Simulation summary

Calculations on 1T-PtSe2 (#164) (uniaxial strain ε = +0.5% along [11-20]) with vdW-DF2 yield a lowest ω_opt(Γ) (< 0 if imaginary) of 136.8 cm⁻¹. With r2SCAN, we obtain for AgRh2Sc3 (#123) an electron-phonon resistivity at 300 K of 12.6 μΩ-cm. Calculations on Ba2O4Si (#70) with r2SCAN (remark: without LO-TO splitting) yield a highest Γ-point phonon frequency of 875 cm⁻¹. In experiments on Ba2O4Si (Pnma), the highest zone-centre phonon is 910 cm⁻¹ (powder, Raman). With MACE-MPA-0 (machine-learned potential), we obtain for ScTi3Ag4 (I4mm) (on the lattice of Zr3ScAg4) (remark: without LO-TO splitting) a highest Γ-point phonon frequency of 211 cm⁻¹. With rVV10, we obtain for Bi3La3SeTe2Y3 (#8) a calculated band gap Eg of 0.00 eV. With PBEsol, we obtain for Ga4AlSb5 (I-4) a lowest ω_opt(Γ) (< 0 if imaginary) of 66.02 cm⁻¹. With PBEsol, we obtain for I2Li4O (#139) a C33 of 22.00 GPa, a C44 of 15.78 GPa, a ν_VRH of 0.214, a longitudinal sound velocity vl (polycrystalline) of 3.434 km s⁻¹, a transverse acoustic velocity vT in polycrystalline form of 2.071 km s⁻¹ and an elastic-constant Debye temperature TD of 260.7 K. Calculations on O6PbRuTe (#149) with HSE06 yield a unit cell dimension a of 5.234 angstrom, a length of lattice vector c of 5.417 angstrom, a crystal density of 6.873 g/cm3, an average nearest-neighbor distance of 2.010 angstrom, a shortest Pb–neighbor distance in the first coordination shell of 2.576 angstrom and a largest Pb–ligand distance in the first coordination shell of 2.576 angstrom. Calculations on ordered GaAs0.5Sb0.5 (#156) (uniaxial strain ε = +1.2% along [11-20]) with LDA yield an atomic volume of 25.2 Å^3/atom. With PBEsol+D3(BJ), we obtain for ordered CdSe0.6Te0.4 (#44) (remark: doubtful: it includes the strain energy of another functional's geometry) a formation enthalpy of -0.37 eV per atom. With r2SCAN+rVV10, we obtain for MnPt5 (Cmmm) (-1% biaxial strain in the (010) plane) a net spin moment of 0.88 μB per atom. Calculations on B4Mo3Ti (#25) with r2SCAN yield a N(E) within ~0.2 eV of EF of 0.360 states/eV per atom. Calculations on CdMgS3Zn (#1) (fixed MgCdZnSe3 cell) with DD-r2SCANH yield a calculated direct band gap of 3.409 eV. With PBEsol, we obtain for CaSb2V (#160) (remark: doubtful: it relaxed to a cell whose proportions differ from the given one's by over 8%; without LO-TO splitting) a highest Γ-point phonon frequency of 206 cm⁻¹. With PBEsol, we obtain for Heusler GaNbNi2 (#225) a lowest ω_opt(Γ) (< 0 if imaginary) of 125.7 cm⁻¹. Calculations on r-BN (R3m) (-3% uniaxial strain along [11-20]) with rev-vdW-DF2 yield an energy relative to the unstrained structure of 22.21 meV atom⁻¹ and a uniaxial stress (tension positive) of -27.14 GPa.